{"compound": "digallium pentatelluride (Ga2Te5)", "space_group": "No. 12", "method": "HSE06+D3", "calculated electronic band gap [eV]": 0.85, "lab value": "Ga2Te5 (I4/m): smallest direct gap 1.36 eV (film, optical absorption corrected for scattering)"}
{"compound": "CsAgTe3", "space_group": "C2/c", "method": "DFT-HSE06", "calculated electronic band gap [eV]": 0.69}
{"compound": "Rb2Ta3Br9", "space_group": "No. 12", "method": "DFT-HSE06", "calculated electronic band gap [eV]": 1.83}
{"compound": "ordered ZnTe0.5Se0.5", "space_group": "No. 160", "method": "DD-RSH-CAM with spin-orbit coupling", "calculated electronic band gap [eV]": 1.70, "lab value": "ZnTe0.5Se0.5 (alloy, F-43m): band gap 2.3 eV"}
{"compound": "Ba3Dy4O9", "space_group": "No. 155", "method": "r2SCAN0", "remark": "4f levels left out", "calculated electronic band gap [eV]": 5.75}
{"compound": "layered perovskite strontium pyroniobate", "space_group": "No. 36", "method": "DFT-HSE06", "calculated electronic band gap [eV]": 4.24, "lab value": "band gap 3.9 eV (layered perovskite)"}
{"compound": "ZrTeSe", "space_group": "No. 11", "method": "DFT-HSE06", "calculated electronic band gap [eV]": 0.27}
{"compound": "tetragonal zirconium oxysulfide", "space_group": "No. 129", "method": "DD-r2SCANH with spin-orbit coupling", "calculated electronic band gap [eV]": 1.72}
{"compound": "Ra2CrNbO6", "space_group": "P63/mmc", "method": "r2SCAN+U", "calculated electronic band gap [eV]": 2.25}
{"compound": "MnCo5Ga4", "space_group": "R-3m", "method": "DFT-r2SCAN", "calculated electronic band gap [eV]": 0.00}
{"compound": "TiNb5C5", "space_group": "No. 12", "method": "DFT-r2SCAN", "calculated electronic band gap [eV]": 0.00}
{"compound": "Ba2BiNbO6", "space_group": "No. 148", "method": "DFT-HSE06", "calculated electronic band gap [eV]": 3.15, "lab value": "Ba2BiNbO6 (double perovskite, R-3): band gap 2.8 eV (film, 300 K, UV-vis-NIR absorption)"}
{"compound": "Cd2OTe", "space_group": "No. 122", "method": "DFT-HSE06", "calculated electronic band gap [eV]": 0.48}
{"compound": "Zr2Ni2Pd", "space_group": "No. 71", "method": "DFT-r2SCAN", "calculated electronic band gap [eV]": 0.00}
{"compound": "KNa2Sb", "space_group": "No. 225", "system": "start: HSE06", "method": "GW (G0W0 from HSE06)", "calculated electronic band gap [eV]": 2.05, "lab value": "band gap 1.0 eV"}
{"compound": "LuPdP", "space_group": "Pnma", "method": "r2SCAN+rVV10", "calculated electronic band gap [eV]": 0.00}
{"compound": "Cs2Ag2HfS4", "space_group": "No. 132", "method": "TASK", "calculated electronic band gap [eV]": 3.31}
{"compound": "BaMg2S3", "space_group": "No. 71", "method": "G0W0 with spin-orbit coupling", "calculated electronic band gap [eV]": 3.75}
{"compound": "ZnAl2GeN4", "space_group": "I-42m", "method": "TASK", "calculated electronic band gap [eV]": 4.10}
{"compound": "AgAsO4", "space_group": "No. 15", "method": "DFT-HSE06", "calculated electronic band gap [eV]": 2.82}
{"compound": "HgAl2S4", "space_group": "No. 82", "method": "DD-r2SCANH with spin-orbit coupling", "calculated electronic band gap [eV]": 3.67}
{"compound": "mullite-type Bi2Al4O9", "method": "DFT-HSE06", "calculated electronic band gap [eV]": 4.10}
{"compound": "Cu2Te3", "space_group": "C2/m", "method": "r2SCAN+rVV10", "calculated electronic band gap [eV]": 0.00}
{"compound": "Al2SiTe", "space_group": "Pna21", "method": "r2SCAN+rVV10", "calculated electronic band gap [eV]": 1.29}